Computed values

Q: What does PW91 give for the (001) face of W-Mo compound W3Mo2 (space group C2/m, monoclinic) (10.0-Å-thick slab)?
A: The work function is 3.9 eV.

Task: estimate the LDA result for the (001) face of W-Mo compound W2Mo (space group I4/mmm, tetragonal) (18.9-Å-thick slab).
Answer: work function 4.4 eV

Task: estimate the PBE result for gamma-LiFeO2 (remark: not the ground state).
Answer: volume 9 Å³/atom

Task: estimate the PBE result for the Co-Cu compound CoCu (space group P-6m2, hexagonal).
Answer: density of states within about 0.2 eV of the Fermi level 0.975 states/eV per atom, mean Fermi velocity 3.201 10⁵ m/s, spin polarisation near the Fermi level -64.51 % and largest spin moment on one atom 1.585 μB

Task: estimate the PBEsol result for neutral F at an interstitial site (F_{i}) in Ge3N4 (space group I-43d, cubic) (28-atom host supercell).
Answer: largest shift of a host atom 0.268 Å

Q: What does SCAN give for a neutral missing S atom (v_{S}) (site 2 of 3) in Hf2S3Se (space group P3m1, trigonal) (relative to the pure elements, supercell of 24 atoms) (remark: doubtful: it includes the strain energy of another functional's geometry)?
A: The defect formation energy is 4.4 eV.

Q: What does r2SCAN give for the (010) surface of Sc3AlN4 (space group C2/m) (4.6 Å film)?
A: The electron affinity is 3.0 eV.

Q: What does HSE06 give for the ZnHgSSe(11-20) surface (space group P3m1, trigonal) (6.2-Å-thick slab)?
A: The electron affinity is 4.0 eV.

Task: estimate the r2SCAN+D3(BJ) result for Li3P (lithium phosphide) (space group P6/mmm, hexagonal).
Answer: mean electron mass 0.39 m_e

Task: estimate the MACE-MPA-0 (machine-learned potential) result for Mg2Zn2S3Te (space group Amm2, orthorhombic).
Answer: bulk modulus 51 GPa

Task: estimate the PBE result for the (010) surface of GeSe2 (space group Fdd2) (10.1 Å film).
Answer: ionization energy 5.8 eV

Task: estimate the SCAN result for SnSiGe2 (space group P-4m2, tetragonal).
Answer: energy of mixing from SiGe and SnGe in the F-43m structure 49.05 meV/atom

Q: What does PBE give for the (110) face of Ni-Sn compound Ni3Sn4 (space group C2/m, monoclinic) (3.9-Å-thick slab)?
A: The density of states within about 0.2 eV of the Fermi level is 0.779 states/eV per atom.

Q: What does LDA give for the (010) surface of Cd2SnO4 (space group Pbam) (5.0 Å film)?
A: The electron affinity is 5.0 eV.

Task: estimate the PBEsol result for the (100) face of Ga-Al compound GaAl3 (space group P21/m, monoclinic) (6.6-Å-thick slab).
Answer: calculated band gap 0.0 eV

Q: What does PBE give for ScGaF6 (scandium gallium fluoride) (space group R-3, rhombohedral)?
A: The bulk modulus is 20 GPa.

Task: estimate the r2SCAN result for Zn3Al2SnO8 (zinc aluminum tin oxide) (space group Cm, monoclinic).
Answer: lattice constant a 17.16 Å, lattice constant b 3.188 Å and lattice constant c 5.505 Å

Q: What does r2SCAN give for a neutral N vacancy in Ba3N (space group P-31m) (24-atom cell, Ba-rich)?
A: The defect formation energy is 0.6 eV.

Task: estimate the rev-vdW-DF2 result for a sheet of In2ClBr (space group Amm2) (1 layer).
Answer: mean electron mass 0.34 m_e

Task: estimate the HSE06@PBE result for a slab model of the (0001) surface of LiNbO3 (lithium niobium oxide) (ca. 9 Å thick, outermost lithium exchanged for sodium).
Answer: ionization energy 6.0 eV

Task: estimate the PBEsol result for CdZnSeTe (space group P3m1, trigonal).
Answer: lattice constant a 4.282 Å, lattice constant c 7.025 Å, density 5.723 g/cm³, mean distance to the nearest neighbour 2.536 Å and shortest distance between two atoms 2.444 Å

Task: estimate the HSE06@PBE result for the (110) surface of zinc-blende ZnSe (space group F-43m) (10.0 Å film).
Answer: ionization energy 6.3 eV
Experimentally, it has an ionisation energy of 6.82 eV ((110) face).

Q: What does PBE give for a neutral missing O atom (v_{O}) (next to 1 Ta) in ScPb2TaO6 (scandium lead tantalum oxide) (space group Amm2, orthorhombic) (relative to the pure elements, supercell of 30 atoms) (remark: doubtful: it includes the strain energy of another functional's geometry)?
A: The defect formation energy is 5.3 eV.

Task: estimate the revPBE result for t-ZrO2.
Answer: volume 12 Å³/atom
Experimentally, ZrO2 (P42/nmc) has a volume of 11.16 Å³/atom (diffraction).

Q: What does LDA give for the (100) face of CoNiB2 (cobalt nickel boride) (space group Pmn21, orthorhombic) (4.5-Å-thick slab) (remark: doubtful: it includes the strain energy of another functional's geometry)?
A: The surface energy is 3.4 J/m2.

Q: What does HSE06 give for a (0001) film of GeO2 (about 10 Å thick)?
A: The calculated band gap is 5.1 eV.

Task: estimate the HSE03 result for SrMgSe2 (strontium magnesium selenide) (space group R-3m, rhombohedral) (-1.5% biaxial epitaxial strain on (0001), i.e. {111} referred to the cubic parent cell).
Answer: calculated widest gap near the Fermi level 3.083 eV and calculated gap between filled and empty levels 3.083 eV

Task: estimate the HSE06 result for a neutral missing P atom (v_{P}) (site 2 of 2) in In4P2AsSb (space group R3m, rhombohedral) (32-atom host supercell).
Answer: calculated gap between filled and empty levels 0.000 eV

Task: estimate the PBE+D3(BJ) result for monoclinic BiSbO4.
Answer: calculated widest gap near the Fermi level 2.412 eV and calculated gap between filled and empty levels 2.412 eV

Task: estimate the PBEsol result for a neutral Zn vacancy in Mg2ZnO3 (space group Cc) (36-atom cell).
Answer: mean outward shift of the defect site's first shell of neighbours 0.219 Å and largest shift of a host atom 0.309 Å

Task: estimate the PBEsol+D3 result for a 2D sheet of Ga2TeSe (space group R3m, rhombohedral) (3-layer) (remark: doubtful).
Answer: electron affinity 4.9 eV

Task: estimate the PBEsol result for a 2D sheet of FeI2 (iron iodide) (space group P-3m1, trigonal) (1-layer).
Answer: work function 4.8 eV